Calculated properties

NaPaO<sub>3</sub> (Pm-3m) / r2SCAN+rVV10 / density: 6.22 g/cm³ / energy above competing phases: 123 meV/atom / cohesive energy: 6.54 eV/atom
orthorhombic LaYO<sub>3</sub>, site: Y / r2SCAN+U, at the ground state's structure / estimated depth of Ce³⁺'s 5d level below the conduction band: 0.83 eV
TaON (C2/m), H at an interstitial site (H<sub>i</sub>) / r2SCAN, against HSE06's band edges / defect's donor level, below the conduction-band bottom: 0.25 eV / defect's acceptor level, above the valence-band top: 3.13 eV / defect's deepest level, from the nearer band edge: 0.25 eV / formation energy of interstitial H⁺ at the valence-band top, from H2 gas: -1.43 eV
K2Zn3SiAs4 (C222) / r2SCAN+rVV10 / net moment: 0.0 μB per atom
Li<sub>24</sub>RuNb<sub>7</sub>O<sub>32</sub> (R3m) / PBE0 / volume: 9 Å³ per atom
RuAl<sub>6</sub> (Cmcm) / r²SCAN / root-mean-square Fermi velocity: 4.75 10⁵ m/s
Mn<sub>2</sub>VGe (Fm-3m), (110) face / RPBE / adsorption energy of whole CO in RPBE: -1.70 eV
SmNiSi2 (Cmcm) / r²SCAN / volume: 17 Å³ per atom
Ca<sub>3</sub>Au<sub>3</sub>In (Cmcm) / r²SCAN / density: 7.81 g/cm³ / energy above competing phases: 50 meV/atom / cohesive energy: 3.47 eV/atom / states at Fermi level: 0.49 per eV per atom
Fe<sub>5</sub>Al<sub>8</sub> (I-43m) / r²SCAN / shear modulus: 55 GPa / Young's modulus: 144 GPa
Ta<sub>2</sub>Nb<sub>3</sub> (I4/mmm) / r²SCAN / calculated band gap: 0.0 eV
TiAl3 (I4/mmm) / r²SCAN / density: 3.43 g/cm³ / energy above competing phases: -68 meV/atom / cohesive energy: 4.30 eV/atom / states at Fermi level: 0.31 per eV per atom [measured: TiAl3 (D0_22, I4/mmm): density = 3.45 g/cm³]
Bi<sub>2</sub>PdO<sub>4</sub> (P4/ncc) / HSE / calculated least direct gap: 2.12 eV
AgHg<sub>2</sub>AlSe<sub>4</sub> (I-42m), S at an interstitial site (S<sub>i</sub>) / the study of a defect (r2SCAN+rVV10, against HSE06's band edges) / defect's formation energy in mid-gap, under the growth that favours it: 1.48 eV / interstitial's formation energy in mid-gap, from its element: 1.10 eV
Ti<sub>7</sub>Pt<sub>3</sub> (C2/m) / r²SCAN / energy of formation: -0.7 eV per atom
Nb<sub>7</sub>B<sub>4</sub>C<sub>4</sub> (Immm) / r²SCAN / volume: 11 Å³ per atom [measured: volume = 10.91 Å³/atom (diffraction)]
Ca<sub>2</sub>HfO<sub>4</sub> (Pbam), Bi-for-Hf substitution (Bi<sub>Hf</sub>) / r2SCAN, against HSE06's band edges / defect's donor level, below the conduction-band bottom: 3.15 eV / defect's acceptor level, above the valence-band top: 2.36 eV / defect's deepest level, from the nearer band edge: 2.36 eV
PtSnO<sub>4</sub> (I4<sub>1</sub>md) / r²SCAN / energy of formation: -1.2 eV per atom
Zn<sub>2</sub>Ni<sub>3</sub>SbO<sub>8</sub> (C2/m) / HSE / calculated least direct gap: 1.45 eV / density: 6.17 g/cm³ / energy above competing phases: -5 meV/atom
defect chalcopyrite ZnGa<sub>2</sub>Te<sub>4</sub> (I-4), neutral Te vacancy defect (Vac<sub>Te</sub>) / r2SCAN+rVV10 / change of the net moment by a vacancy: 0.00 μB
CaIrIn<sub>2</sub> (Cmcm) / r²SCAN / shear modulus: 28 GPa / Young's modulus: 75 GPa
CuHg<sub>2</sub>AlS<sub>4</sub> (I-42m) / HSE / net moment: 0.0 μB per atom
BaGa<sub>2</sub>GeS<sub>6</sub> (P1) / r²SCAN / volume: 24 Å³ per atom
MgVO3 (Cmcm) / r²SCAN (remark: the magnetic order is undecided) / largest atomic moment: 0.72 μB / magnetisation: 0.17 T / lead of parallel spins over the best other order: 0.0 meV per magnetic atom
CrAs (P6<sub>3</sub>/mmc) / r²SCAN / largest atomic moment: 2.83 μB / lead of parallel spins over the best other order: -25 meV per magnetic atom [measured: CrAs (MnP type, Pnma): ordered moment = 1.67 μB (for Cr, double helix)]
NaCaYCdF<sub>8</sub> (I-4m2) / a search for hops corrected in HSE06 (with a learned potential, which alone relaxed some or all structures) / migration barrier for F by vacancies in all three directions, by HSE06: 0.285 eV
tetragonal NdNi2Sn2 (P4/nmm, No. 129), (100) surface plane, no spin / r²SCAN / surface energy: 1.2 J/m²
Sc2Ir5SiB2 (P4/mbm) / r²SCAN / elongation of the equilibrium shape: 1 / flatness of the equilibrium shape: 1.14 / mean surface energy of the equilibrium shape: 2.08 J/m² / formation energy of a 5 nm particle: -0.711 eV per atom / sphericity of the equilibrium shape: 0.95 / share of the equilibrium shape on {001}: 0.0 %
Ba5Ag2Au2 (Cmce), (100) surface / r²SCAN / surface energy: 0.4 J/m²
LiSnTe2 (R-3m), (10-17) surface / r²SCAN / work function: 4.6 eV
LaV<sub>3</sub>O<sub>9</sub> (P2<sub>1</sub>/m) / a search for surface states (r2SCAN) (remark: may differ on a face or cut of like energy) / calculated reach of empty surface states into the gap: 0.00 eV / calculated reach of filled surface states into the gap: 0.20 eV / calculated part of the gap that surface states fill: 0.20 eV
H-type La2Si2O7 (P-1) / SCAN / density: 5.12 g/cm³ [measured: La2Si2O7 (monoclinic, P21/c): density = 4.85 g/cm³]